RuHfSr₂O₆ (I4/m), N_O (6-fold site), 16.7% N doping by DFT (PBEsol) (remark: doubtful) => cell parameter along the c axis 8.075 Å
SnCdBa₄As₄ (Cm) by DFT (PBEsol) (remark: doubtful) => cell parameter along the c axis 7.268 Å
AlCuLi₆ (P6̄m2), Ag_Li (site 1 of 2), 16.7% Ag doping by r2SCAN meta-GGA => cell parameter along the c axis 4.546 Å, mean distance between the dopant and its 12 nearest neighbours 2.791 Å
tetragonal TiPbO₃ (P4mm) by DFT (PBEsol) (remark: doubtful) => cell parameter along the c axis 4.191 Å [measured: a = 3.905, c = 4.156 Å (298 K, diffraction)]
PbSnSeTe (R3m), Bi_Sn, 1/7 substitution by rVV10 (remark: doubtful) => cell parameter along the c axis 22.28 Å
Bi2Te2Se (R-3m), Sb substituting for Se, under -1% of biaxial strain in the (0001) plane (on the ordered crystal's own axes), 25% Sb by PBE+D3(BJ) (remark: doubtful) => cell parameter along the c axis 29.88 Å
alpha-cristobalite SiO2 (P43212) by DFT (PBEsol) (remark: doubtful) => cell parameter along the c axis 6.980 Å [measured: a = 4.971, c = 6.928 Å (α-cristobalite)]
Sn5S3Se7 (P3m1) by rev-vdW-DF2 (remark: doubtful) => cell parameter along the c axis 30.13 Å
Ge₂As₂Te₅ (P3̄m1), Bi_Te (next to 6 Ge), 1/20 substitution by rev-vdW-DF2 (remark: doubtful) => cell parameter along the c axis 16.62 Å
Sn₄SSe₅Te₂ (P3m1), Bi_Te (site 1 of 2), 25% Bi doping by PBE+D3(BJ) (remark: doubtful) => cell parameter along the c axis 24.54 Å
NbZrBa₂O₆ (P4/mmm), Cl_O (next to 2 Zr), 16.7% Cl doping by DFT (PBEsol) => cell parameter along the c axis 8.097 Å, mean distance between the dopant and its 2 nearest neighbours 2.489 Å, change in average atomic volume 17.99 %
α-PbO by rev-vdW-DF2 (remark: doubtful) => cell parameter along the c axis 5.038 Å [measured: a = 3.973, c = 5.019 Å (litharge (tetragonal, B10))]
SnPbS₂ (R3̄m), Se_S, 1/14 substitution by DFT (PBEsol) (remark: doubtful) => cell parameter along the c axis 20.27 Å
tetragonal HfO₂, Lu_Hf, 1/8 substitution by DFT (PBE) (remark: doubtful) => cell parameter along the c axis 5.210 Å, mean distance between the dopant and its 4 nearest neighbours 2.249 Å, change in average atomic volume 1.660 %
ordered Ga₀.₅Al₀.₅ (R3̄m) by DFT (PBEsol) (remark: doubtful) => cell parameter along the c axis 13.92 Å, average nearest-neighbor distance ⟨d_NN⟩ 2.856 Å
ordered Hf₀.₅Zr₀.₅O₂ (P4̄m2), N_O (10-fold site), 12.5% N doping by DFT-LDA => cell parameter along the c axis 5.095 Å, mean distance between the dopant and its 10 nearest neighbours 2.501 Å, change in average atomic volume 2.945 %
LiOH (P4/nmm) by r²SCAN+D3(BJ) (remark: doubtful) => cell parameter along the c axis 4.115 Å [measured: a = 3.55, c = 4.35 Å (tetragonal)]
Ba3C (P63/mcm), Zr substituting for Ba, 16.7% Zr by DFT (PBE) => cell parameter along the c axis 6.929 Å, mean distance between the dopant and its 2 nearest neighbours 2.083 Å, change in average atomic volume -11.18 %
CuSnO₂ (P4mm) by rVV10 (remark: doubtful) => cell parameter along the c axis 4.208 Å, avg. interlayer spacing 4.208 Å
ordered Si₀.₅Ge₀.₅O₂ (P4̄m2) by rev-vdW-DF2 (remark: doubtful) => cell parameter along the c axis 7.802 Å
NbTaK₂O₆ (P4/mmm), Cl_O (next to 2 Ta), 1/18 substitution by DFT (PBEsol) => cell parameter along the c axis 7.957 Å, mean distance between the dopant and its 2 nearest neighbours 2.418 Å, change in average atomic volume 3.959 %
HgS (P3₂21), Bi_S, 1/12 substitution by DFT (PBE) => cell parameter along the c axis 9.795 Å, mean distance between the dopant and its 2 nearest neighbours 2.772 Å, change in average atomic volume 4.069 %
Rb2SnF6 (P-3m1), K substituting for Rb, 1 in 6 by r2SCAN meta-GGA (remark: doubtful) => cell parameter along the c axis 4.744 Å
Sn₂Au₂CuMn₃ (Amm2) by DFT (PBE) (remark: doubtful) => cell parameter along the c axis 10.37 Å